Calculated properties

Within HISS+SOC, ordered In$_{0.75}$Ga$_{0.25}$As$_{0.75}$Sb$_{0.25}$ [#6] (ε_[001] = +0.75%, uniaxial) is found to have a cell volume per atom of 28.0 Å3/atom.
AlSiS$_3$ [#162] was studied in PET-OMat-S+D3(BJ) (machine-learned potential), where its cell volume per atom equals 19.2 Å3/atom.
Within PET-MAD-S 1.6+D3(BJ) (machine-learned potential), NaAgPtF$_6$ [#149] is found to have a cell volume per atom of 14.7 Å3/atom.
Within GGA-PBEsol, SnGe8Pb3 [Pmm2] (at 0.5 GPa) is found to have a cell volume per atom of 27.7 Å3/atom.
gamma-InSe was studied in LDA, where its cell volume per atom equals 27.9 Å3/atom.
hcp Rh [#194] was studied in r²SCAN, where its cell volume per atom equals 13.8 Å3/atom. In experiments on Rh (Fm-3m), the volume is 13.75 Å³/atom (diffraction).
VFe$_2$Ni [#166] was studied in r²SCAN (remark: doubtful), where its cell volume per atom equals 12.0 Å3/atom.
Within LDA, Co4FeNi3 [Im-3m] is found to have a cell volume per atom of 10.2 Å3/atom.
Within GFN1-xTB (tight binding), tetradymite-type Bi$_2$Se$_2$Te (biaxially strained by +0.75% in the (0001) plane) is found to have a cell volume per atom of 27.5 Å3/atom. Measurements on unstrained Bi2Se2Te (R-3m) find a volume of 29.43 Å³/atom (diffraction).
Within HSE, ordered Hg$_{0.25}$Zn$_{0.5}$Cd$_{0.25}$S$_{0.25}$Se$_{0.75}$ [#8] is found to have a cell volume per atom of 25.1 Å3/atom.
2-MnP$_4$ [#2] (biaxially strained by +2% in the (010) plane) was studied in r²SCAN, where its cell volume per atom equals 15.0 Å3/atom. Measurements on unstrained MnP4 (P-1) find a volume of 14.61 Å³/atom (diffraction).
Tl$_3$VSe$_4$ [#217] (biaxially strained by +1.5% in the (111) plane) was studied in r²SCAN, where its cell volume per atom equals 30.3 Å3/atom.